Ir3CdB4 (P63/m) / GGA-PBEsol / volume: 10.8 A^3/atom
TiVB$_{4}$ (#71) / r2SCAN meta-GGA / volume: 8.1 A^3/atom
RbTlI$_{2}$Br$_{2}$ (#107) / r2SCAN meta-GGA / volume: 42.7 A^3/atom
monoclinic HfF$_{4}$ / r2SCAN meta-GGA / volume: 12.0 A^3/atom; vs observed: volume = 11.89 Å³/atom (diffraction)
Mo(PO$_{4}$)N (#36) / r2SCAN meta-GGA / volume: 14.3 A^3/atom
Li3TlBi2 (P-3m1) / r2SCAN meta-GGA / volume: 22.6 A^3/atom
AgPoI (#129) / r2SCAN+rVV10 / volume: 36.6 A^3/atom
Sn3F8 (C2/m) / r2SCAN meta-GGA / volume: 16.2 A^3/atom
Y$_{2}$C$_{2}$I (#15) / r2SCAN meta-GGA / volume: 20.8 A^3/atom
NaNbOF4 (C2) / r2SCAN+rVV10 / volume: 14.6 A^3/atom
LaRu$_{3}$Si$_{2}$ (#191) / r2SCAN meta-GGA / volume: 16.7 A^3/atom; vs observed: LaRu3Si2 (P63/m): volume = 16.55 Å³/atom (diffraction)
CaZr$_{2}$CF$_{4}$ (#164) / r2SCAN+rVV10 / volume: 13.4 A^3/atom
TcAlGe (#12) / r2SCAN meta-GGA / volume: 14.2 A^3/atom
CaPbTi$_{2}$O$_{6}$ (#38) / r2SCAN meta-GGA / volume: 12.7 A^3/atom
Ca$_{4}$Hg$_{3}$Zn$_{4}$F$_{18}$ (#2) / r2SCAN meta-GGA / volume: 14.3 A^3/atom
KAg$_{3}$Nb$_{4}$O$_{12}$ (#6) / r2SCAN meta-GGA / volume: 12.5 A^3/atom